First-principles data

orthorhombic O6V2Zn (Amm2) was studied in PBEsol+U, where its theoretical direct band gap equals 2.299 eV. As measured, O6V2Zn (C2/m) has a smallest direct gap of 2.6 eV (powder, diffuse reflectance).

rhombohedral Ba2BiI (R-3m) was studied in GW (G0W0@r2SCAN), where its theoretical direct band gap equals 1.874 eV.

cubic ordered RbCl0.25Br0.75 (Pm-3m) (uniaxial [110] strain of -2.4%) was studied in DFT (LDA), where its theoretical direct band gap equals 3.931 eV.

Within rev-vdW-DF2, orthorhombic O2Sn (Pbca) (+1.5% (001) biaxial strain, out-of-plane dimension fixed) is found to have a theoretical direct band gap of 0.577 eV. When unstrained O2Sn (rutile, P42/mnm) is measured, the band gap is 3.7 eV (0 K).

Within MN15-L, tetragonal ordered In0.25Ga0.75N (P-4m2) (uniaxial [100] strain of +2.25%) is found to have a theoretical direct band gap of 1.073 eV. In experiments on In0.25Ga0.75N (alloy, wurtzite, P63mc), the band gap is 2.71 eV (film, spectroscopic ellipsometry).

Within mTASK, BaZnOS (P3m1) is found to have a theoretical direct band gap of 4.180 eV.

Within hybrid DFT (HSE06), tetragonal Ag2BInS4 (I-4) (in the Ag2GaBS4 lattice) is found to have a theoretical direct band gap of 2.652 eV.

o-HfO2 (Pca2_1) was studied in vdW-DF3-opt2, where its theoretical direct band gap equals 4.602 eV. Experiment gives HfO2 (monoclinic, P21/c) a smallest direct gap of 5.61 eV (powder, 300 K, diffuse reflectance).

Within r2SCAN+rVV10+SOC, rhombohedral Mg2Pb2S5Sn (R3m) (ε = +2.4% along [0001], all other strain components zero) is found to have a theoretical direct band gap of 0.962 eV.

Within revPBE0, trigonal Cd3S5TeZn3 (P3m1) is found to have a theoretical direct band gap of 1.243 eV.

trigonal ordered Ga0.25Al0.75N (P3m1) (uniaxial [0001] strain of +2.4%) was studied in DFT (r2SCAN), where its theoretical direct band gap equals 3.647 eV. As measured, Ga0.25Al0.75N (alloy, P63mc) has a band gap of 5.2 eV (film, doped, 295 K, photoluminescence).

rhombohedral ordered Ga0.2Al0.8P0.8As0.2 (R3m) was studied in hybrid DFT (HSE06), where its theoretical direct band gap equals 2.692 eV and its harmonic mean of the directional hole effective masses equals 0.341 m0.